When Cu5ZnAl2 [Cmmm] (keeping the Ni5ZnAl2 lattice) is calculated with r²SCAN, the density of states within about 0.2 eV of the Fermi level is 0.222 states/eV per atom. We ran HSEsol on Ag3As11 [Cm] and found that its mean electron mass is 0.19 electron masses. When SrBaAgBi [F-43m] is calculated with r²SCAN (remark: without LO-TO splitting), the top optical phonon is 98 cm⁻¹. When SrRuO3 [I4/mcm] (-1% [001] uniaxial strain) is calculated with PBEsol+DMFT, the largest lasting moment of a d shell in the paramagnet is 1.175 μB, the largest instantaneous moment of a d shell is 1.832 μB and the mass enhancement of the quasiparticles is 2.514. When Ti3Te4S2 [P1] is calculated with HSE06+D3(BJ) (remark: doubtful: the cell and its end members may not have kept one structure), the energy of mixing from TiTe2 and TiS2 in the R3m structure is 9.845 meV/atom. We ran HSE on TaNi [P4/nmm] (keeping the TaPd lattice) and found that its theoretical band gap is 0.0 eV. When LiBaBO3 [C2/m] is calculated with DFT-LDA (remark: doubtful: it includes the strain energy of another functional's geometry), the energy of formation is -2.8 eV per atom. We ran evGW0@r²SCAN on Sr2TiO4 [Pbam] (on the lattice of Sr2HfO4) and found that its theoretical band gap is 4.9 eV. In experiments on unstrained Sr2TiO4 (Ruddlesden-Popper n=1 layered perovskite, tetragonal, I4/mmm), the band gap is 3.33 eV (powder, UV-Vis diffuse reflectance). When Al3B2P5 [Imm2] is calculated with DFT-LDA (remark: doubtful: it includes the strain energy of another functional's geometry), the energy of formation is -0.3 eV per atom. When Ti3S3Se2Te [R3] (+2.4% uniaxial strain along [0001]) is calculated with r²SCAN, the density of states within about 0.2 eV of the Fermi level is 0.274 states/eV per atom. When AgScSiSe4 [I-4] is calculated with GGA-PBEsol, the hole mass (harmonic mean over directions) is 1.923 m_e, the shear modulus (Hill average) is 9.29 GPa, the Young's modulus (Hill average) is 25.47 GPa, the elastic constant C11 is 45.93 GPa and the elastic constant C12 is 37.39 GPa. When ScPdP [F-43m] is calculated with PET-OMat-S (machine-learned potential), the lowest optical phonon at the zone centre (negative if imaginary) is 204.0 cm⁻¹, the mean lattice thermal conductivity at 300 K is 10.12 W/(m K) and the mean lattice thermal conductivity at 300 K with a single isotope of each element is 10.63 W/(m K).